Calculated properties

formula  symmetry  lab value  theory  mean atomic volume [Å³/atom]
Ti3PtN  Cmcm  -  r²SCAN  13.7
WMo3Te4Se4  P3m1  -  r2SCAN+rVV10  23.0
HeZn6O6  Pm-3  -  r²SCAN  13.4
MgAu14Ge  Amm2  -  r²SCAN  17.5
Hf1 Ni5 Sc4  #123  -  r²SCAN  15.7
Cr1 O3  #14  Cr1 O3 (Ama2): volume 14.71 Å³/atom (diffraction)  r2SCAN+rVV10  14.3
Al2 Fe1 Mn1  #123  -  r²SCAN  13.4
CrPd6Cu3  P21/m  -  r²SCAN  13.9
K3NaCe2S6  C2/m  -  r2SCAN+rVV10  26.5
Pd3Ag2  R-3m  -  r²SCAN  15.8
Ge2 La1 Mg1 Ni1  #129  -  r²SCAN  19.6
Ir1 Nb2 Rh1  #123  -  r²SCAN  15.7